Computed values

According to PBE+U, LiGdO₂ in #62 has a largest single-site spin moment (m_max) of 6.840 Bohr magnetons.
At the DFT (PBE) level, Cu3AsS4 in Pmn21 (-0.5% biaxial strain in the (001) plane) shows an a of 7.446 Å, a unit-cell parameter b of 6.464 Å, a length of lattice vector c of 6.219 Å, a mass per unit volume of 4.370 g/cm^3, an average nearest-neighbor distance of 2.287 Å and a smallest first-neighbour distance of copper of 2.287 Å. Experimentally, Cu3AsS4 (Pmn21) has a = 7.413, b = 6.44, c = 6.158 Å (diffraction, on the paper's own axes). Experimentally, unstrained Cu3AsS4 (enargite, Pmn21) has a density of 4.45 g/cm³ (natural mineral).
At the PET-OMat-S (machine-learned potential) level, TaIr₂Ag in #225 shows a heat of formation of -0.17 eV atom⁻¹.
According to PET-OMAD-S (machine-learned potential), ZnGeN2 in P3m1 has an average volume per atom of 11.5 Å^3/atom. In the lab, ZnGeN2 (Pna21) shows a volume of 11.40 Å³/atom (diffraction).
According to revPBE, w-BN in #186 has an average volume per atom of 6.0 Å^3/atom. In experiments on BN (F-43m), the volume is 5.91 Å³/atom (diffraction).
At the SCAN level, Heusler LiAg2In in Fm-3m (+1% uniaxial strain along [111]) shows a DOS within ~0.2 eV of EF of 0.268 states/eV per atom and a mean carrier speed at the Fermi energy of 12.90 10⁵ m/s.
According to DFT (PBE), Ir₂PtNiAl₄ in #6 (cell parameters taken from Ir₂PtNiSi₄) has an average nearest-neighbor distance of 2.433 Å and a mean Al-site bond distance (CN = 8) of 2.551 Å.
At the PET-MAD-S 1.6 (machine-learned potential) level, ordered Ga₀.₇₅Al₀.₂₅P₀.₇₅Sb₀.₂₅ in #38 shows an average volume per atom of 22.4 Å^3/atom.
At the GW (G0W0 from PBE) level, LiBeAs in #129 shows a calculated smallest direct gap of 1.984 eV.
At the DFT (PBEsol) level, ScBN₂ in #160 (pressurized to 1.5 GPa) shows an a of 2.961 Å, a length of lattice vector c of 15.37 Å, a mass per unit volume of 3.577 g/cm^3, an average nearest-neighbor distance of 1.696 Å and a mean B-site bond distance (CN = 4) of 1.716 Å.
According to PET-OMAD-S (machine-learned potential), Bi₅Sb₃S₁₂ in #6 has a compression modulus of 33 GPa.
At the HSE06@PBE level, chalcopyrite ZnGeAs₂ in #122 ((110) in-plane biaxial strain of -0.5%) shows a calculated band-gap energy of 0.95 eV. As measured, unstrained ZnGeAs2 (chalcopyrite, I-42d) has a band gap of 1.15 eV (at Γ).
At the PBE+D4 level, In4P2AsSb in Pmm2 (+1.5% uniaxial strain along [010]) shows an E_strain of 1.168 meV/atom and a uniaxial normal stress (compression negative) of 0.932 GPa.
According to HSE06 hybrid DFT, a freestanding sheet of CaCl₂ has a conduction band minimum below the vacuum level of 1.77 eV.
According to PET-OMAD-S (machine-learned potential), Y₃ScIn₂N₆ in #47 has an average volume per atom of 13.3 Å^3/atom.
According to DFT (PBEsol), 4H diamond (C) (under uniaxial strain of +0.8% in the [0001] direction) (remark: without LO-TO splitting) has a maximum zone-center phonon frequency (no LO-TO splitting) of 1306 cm-1. When unstrained C (diamond, Fd-3m) is measured, the highest zone-centre phonon is 1331 cm⁻¹ (Raman).
At the revPBE level, Ta₂Nb₂ZrWN₆ in #174 shows a DOS within ~0.4 eV of EF of 0.134 states/eV per atom.
According to DFT-LDA, ordered In₀.₂Ga₀.₈P₀.₈Sb₀.₂ in #160 (under uniaxial strain of -1% in the [0001] direction) has a calculated band-gap energy of 0.00 eV.
According to DFT (PBE), K₃Cu₃As₂ in #166 (remark: doubtful) has a hole effective mass mh* harmonically averaged over directions of 1.057 m0.
At the PET-MAD-S 1.6+D3(BJ) (machine-learned potential) level, AsF5 in P63/mmc shows an average volume per atom of 13.9 Å^3/atom. In the lab, it shows a volume of 15.42 Å³/atom (diffraction).
At the DFT (PBEsol) level, Pb2HfSnO6 in P4/mmm shows an average volume per atom of 13.7 Å^3/atom.
At the DFT (PBE) level, NbSSe in #164 (P-3m1-ordered, unlike-pair fraction 15%) (remark: doubtful) shows a DOS within ~0.4 eV of EF of 0.694 states/eV per atom.
According to DFT (PBE), ZrMn₄Al₈ in #139 has an average volume per atom of 14.4 Å^3/atom.
At the DFT (PBEsol) level, ordered Sn₀.₅Ge₀.₅ in #51 shows an average volume per atom of 28.6 Å^3/atom.
At the DFT (PBEsol) level, In₂GaAl₃N₆ in #8 (under uniaxial strain of -1.6% in the [010] direction) (remark: doubtful) shows a hole effective mass mh* harmonically averaged over directions of 0.564 m0.
At the DFT (PBEsol) level, ordered Mg₀.₂₅Zn₀.₇₅O in #25 (under uniaxial strain of +1.6% in the [100] direction) (remark: doubtful) shows a hole effective mass mh* harmonically averaged over directions of 0.618 m0.
According to r2SCAN meta-GGA, Ca₄Al₂Mn₂O₁₁ in #123 (remark: not the ground state) has a magnetic moment of 0.32 Bohr magnetons per atom.
At the DFT (PBEsol) level, 2H-ScCuO₂ ((10-10) in-plane biaxial strain of +1.2%) shows a calculated smallest direct gap of 2.303 eV. Measurements on unstrained ScCuO2 (3-layer polytype, R-3m) find an optical gap of 3.88 eV (powder, UV-vis absorption spectra).
At the DFT (PBEsol) level, Nb shows an average volume per atom of 17.7 Å^3/atom. Experiment gives it a volume of 18.56 Å³/atom (diffraction).
According to DFT (PBE), rutile VO2 in P42/mnm has an average volume per atom of 10.0 Å^3/atom. In the lab, it shows a volume of 9.77 Å³/atom (diffraction).
According to PET-MAD-S 1.6 (machine-learned potential), ordered Ge₀.₅Si₀.₅O₂ in #113 (uniaxial [001] strain of +1.5%, laterally clamped) has an E_strain of 3.663 meV/atom and a uniaxial normal stress (compression negative) of 9.048 GPa.
At the DFT (PBEsol) level, Be₂Zn₃S₄Se in #160 shows an average volume per atom of 17.8 Å^3/atom.